Computed values

Compound, Symmetry, Case, Functional, Remark, Result, measured
C₂H₆Cl₂SO, P2₁, at 6 GPa, r2SCAN+D3(BJ), -, calculated smallest direct gap 2.781 eV, -
CdLi₂GeS₃Te, Cm, -, PBEsol, -, calculated smallest direct gap 1.393 eV, -
Rb2PbBr2I2, I4/mmm, -, HSEsol, -, calculated smallest direct gap 2.603 eV; harmonic mean of the directional hole effective masses 0.316 m_e, -
In₅P₃Sb₂, Imm2, +3% (001) biaxial strain, HSE06, -, calculated smallest direct gap 0.304 eV, -
Pb₅Se₄Te, I4/mmm, -, HSEsol, -, calculated smallest direct gap 0.577 eV, -
Ga₂SeS, P2₁/m, -, r2SCANh, -, calculated smallest direct gap 2.237 eV, -
TiSn₂O₄, P4₂/mbc, +1.5% (001) biaxial strain, PBE0, -, calculated smallest direct gap 2.816 eV, "unstrained TiSn2O4 (P42/mbc): band gap = 1.5 eV (powder, surface photovoltage spectroscopy)"
methyl cyanide, P2₁/c, -, DD-r2SCANH, -, calculated smallest direct gap 11.03 eV, -
Na₃Ba₃As₂Bi, P-62m, -, HSE06, -, calculated smallest direct gap 1.276 eV; harmonic mean of the directional hole effective masses 0.305 m_e, -
Cs4RbAuO2Se, P4/mmm, -, RS-DDH, -, calculated smallest direct gap 3.265 eV, -
Na4HClBr2, P2/m, -, PBEsol, -, calculated smallest direct gap 3.801 eV, -
Pt₂HfS₂Se₄, P3m1, -, HSE06+D3, -, calculated smallest direct gap 1.553 eV, -
β-trilithium phosphate, -, under uniaxial strain of -2% in the [100] direction, GW (G0W0@PBEsol), -, calculated smallest direct gap 9.042 eV, "unstrained Li3PO4 (Pnma): optical gap = 8.37 eV (single crystal, 78 K, optical absorption edge at K = 100 cm-1)"
2H-BaNiO3, P63/mmc, -, M06-SX, -, calculated smallest direct gap 3.807 eV, -
2H-tungsten disulphide, -, -, GFN1-xTB (tight binding), doubtful: it relaxed to a cell whose proportions differ from the given one's by over 8%, calculated smallest direct gap 2.151 eV, "smallest direct gap = 2.0 eV (300 K, A exciton transition energy, exciton binding not added)"
Mg₂Ge₅ZnO₈, P4mm, lattice parameters set to Mg₂Sn₅ZnO₈ values, r2SCAN+rVV10, doubtful: the gap is so narrow that the bands may be crossed or inverted, calculated smallest direct gap 1.496 eV, -
Ag₂RaSiS₄, I222, lattice parameters set to RaAg₂SiSe₄ values, SCAN, -, calculated smallest direct gap 2.082 eV, -
Ga₄CaO₇, C2/c, under +1.5% shear between [100] and [010], PBEsol, -, calculated smallest direct gap 2.666 eV, -
silver gallium telluride, I-42d, under uniaxial strain of +1% in the [110] direction, CAM-B3LYP, -, calculated smallest direct gap 3.434 eV, "unstrained AgGaTe2 (chalcopyrite, I-42d): band gap = 1.32 eV (300 K)"
Mg₄ZnS₂Se₃, I-4m2, -, r2SCAN, -, calculated smallest direct gap 3.186 eV, -
NbTlOBr₄, C2, -0.8% (010) biaxial strain, r2SCAN+rVV10, -, calculated smallest direct gap 1.563 eV, -
TiSi₂O₆, C2, under +5.4% shear between [001] and [010], r2SCAN, -, calculated smallest direct gap 4.783 eV, -
Zn₄HgTe₅, R3m, -, PBEsol, -, calculated smallest direct gap 0.417 eV, -
RbAsI₄O₁₂, C2, -, HSE06, -, calculated smallest direct gap 4.488 eV, -